First-principles data

rock-salt hafnium nitride (Fm3̄m), -3% biaxial strain in the (001) plane
functional: DFT (r2SCAN)
density: 14.63 g/cm³
mean distance to the nearest neighbour: 2.188 Å
shortest distance from Hf to its first shell of neighbours: 2.188 Å
longest distance from Hf to its first shell of neighbours: 2.282 Å
strain normal to the (001) plane: 1.191 %
experiment: unstrained HfN (Fm-3m): density = 13.8 g/cm³

rutile-type nickel fluoride
functional: DFT (PBE)
volume: 12 Å³/atom
experiment: volume = 11.12 Å³/atom (diffraction)